Within vdW-DF-cx, InCuAgRu in Pmmm is found to have a lowest optical phonon at the zone centre (negative if imaginary) of 115.1 cm⁻¹. Within SevenNet-l3i5 (machine-learned potential), Zr2TiO6 in Immm is found to have a volume of 10.7 Å³/atom. SnSi7 in R3 (on the lattice of GeSi7) was studied in DFT (PBE), where its lowest optical phonon at the zone centre (negative if imaginary) equals 89.92 cm⁻¹. InAlCdO4 in R3m was studied in DFT (PBEsol), where its bulk modulus equals 163 GPa. Zr2SnCGe2 in P3m1 was studied in DFT (PBEsol), where its formation energy equals 0.20 eV/atom. Within rev-vdW-DF2, CaHfAs2 in R-3m (+1% biaxial strain in the (0001) plane) is found to have a volume of 23.1 Å³/atom. CdPbSeTe in R3m was studied in PET-MAD-S 1.6 (machine-learned potential), where its formation energy equals -0.56 eV/atom. MnVSr3O8 in R3m was studied in SCAN (remark: doubtful: it includes the strain energy of another functional's geometry), where its formation energy equals -2.90 eV/atom. SbNbTe4 in Imma was studied in DFT-LDA (remark: doubtful: it includes the strain energy of another functional's geometry), where its formation energy equals -0.16 eV/atom. AlGa2Sb3 in P3m1 was studied in DFT-LDA, where its volume equals 27.9 Å³/atom. In3Ga4As3Sb4 in R3m (+3% uniaxial strain along [0001], other dimensions held) was studied in DFT (PBE), where its mean distance to the nearest neighbour equals 2.661 Å, its shortest distance from Ga to its first shell of neighbours equals 2.534 Å and its longest distance from Ga to its first shell of neighbours equals 2.755 Å. Ge2SiC in P3m1 was studied in DFT (PBE), where its volume equals 18.3 Å³/atom. orthorhombic nickel germanide in Pnma (under biaxial strain of -2.4% in the (100) plane, other dimensions fixed) was studied in DFT (PBEsol), where its mean distance to the nearest neighbour equals 2.302 Å, its shortest distance from Ge to its first shell of neighbours equals 2.302 Å and its longest distance from Ge to its first shell of neighbours equals 2.443 Å. NbMn2NiO8 in C2/c was studied in r2SCAN meta-GGA, where its largest spin moment on one atom equals 3.010 μB. Within r2SCAN meta-GGA, ordered ZnSe0.75S0.25 in P-43m is found to have a computed smallest direct gap of 2.024 eV. magnesium zirconate (MgZrO3) in I4/mcm was studied in SCAN, where its computed smallest direct gap equals 2.608 eV. Measurements on GaPO4 (P3121) at ambient pressure find a volume of 12.74 Å³/atom (293 K, diffraction). Within DFT-LDA, α-gallium phosphate (at a pressure of 4 GPa) is found to have a volume of 11.3 Å³/atom. Within DFT (PBE), CaBaF2Cl2 in R-3m (at a pressure of 1 GPa) is found to have a mean electron effective mass of 0.98 m_e. PdPt3Si4 in Pm (in the unit cell of Pt3NiSi4) was studied in DFT (PBEsol), where its mean distance to the nearest neighbour equals 2.405 Å and its mean distance from the Pd site to its 10 nearest neighbours equals 2.616 Å. Within DFT-LDA, CoNiAu2Sn4 in P2/m (+1% biaxial strain in the (100) plane) is found to have a density of states within about 0.2 eV of the Fermi level of 0.509 states/eV per atom. Within DFT (PBEsol), Al2InScO6 in P-3m1 (at a pressure of 9 GPa) is found to have a change in volume of -4.008 %. TiInAs2 in P3m1 was studied in PET-OMat-S (machine-learned potential), where its shear modulus (Hill average) equals 7.90 GPa, its Young's modulus (Hill average) equals 22.56 GPa, its elastic constant C11 equals 72.55 GPa, its elastic constant C12 equals 53.21 GPa, its elastic constant C13 equals 47.61 GPa and its elastic constant C33 equals 51.34 GPa. Hf5SiN8 in F-43m was studied in PBE0@PBE, where its computed smallest direct gap equals 2.924 eV. Pb3SeO6 in Cmcm was studied in r²SCAN+rVV10, where its longest distance from Se to its first shell of neighbours equals 1.659 Å. Experimentally, V2O5 (Pmmn) has a = 11.493, b = 3.562, c = 4.369 Å (powder X-ray diffraction, on the paper's own axes). Experimentally, unstrained V2O5 (orthorhombic, Pmmn) has a density of 3.36 g/cm³. Within r2SCAN meta-GGA, alpha-V2O5 in Pmmn (+1.5% biaxial strain in the (100) plane) is found to have a lattice constant a of 3.515 Å, a lattice constant b of 11.76 Å, a lattice constant c of 4.337 Å, a density of 3.369 g/cm³, a mean distance to the nearest neighbour of 1.696 Å and a shortest distance from O to its first shell of neighbours of 1.590 Å. BiInNi2 in Pmn2_1 was studied in DFT (PBEsol), where its lattice constant a equals 3.990 Å, its lattice constant b equals 6.434 Å, its lattice constant c equals 5.280 Å, its density equals 10.81 g/cm³, its mean distance to the nearest neighbour equals 2.597 Å and its shortest distance from Ni to its first shell of neighbours equals 2.525 Å. In experiments on Sn2NaAs2 (R-3m), the volume is 25.55 Å³/atom (diffraction). Sn2NaAs2 in R-3m was studied in r2SCAN meta-GGA, where its volume equals 25.9 Å³/atom. Within r2SCAN meta-GGA, CdS in R3m (started as R3m (form 2)) (remark: doubtful: it includes the strain energy of another functional's geometry) is found to have an energy relative to the R3m (form 1) structure of 0.46 meV/atom. Within DFT (PBEsol), MoW2Ta in C2/c is found to have a volume of 16.0 Å³/atom. Within PBE+D3(BJ), ordered MoS1.5Te0.5 in Imm2 ((010)-plane biaxial strain: +1.5%) is found to have a longest distance from Te to its first shell of neighbours of 2.703 Å and a strain normal to the (010) plane of -0.652 %. As measured, LiBr (Fm-3m) has a highest zone-centre phonon of 171 cm⁻¹ (film, 295 K, far-infrared transmission minimum). Within r2SCAN meta-GGA, rock-salt LiBr in Fm-3m (+1.8% shear strain between [001] and [110]) (remark: without LO-TO splitting) is found to have a highest zone-center phonon frequency of 159 cm-1. In the lab, LaLuO3 (Pnma) shows an optical gap of 5.6 eV (perovskite). lanthanum lutetium oxide (LaLuO3) in Pnma was studied in HSE06@PBE (remark: doubtful), where its computed band gap equals 7.52 eV.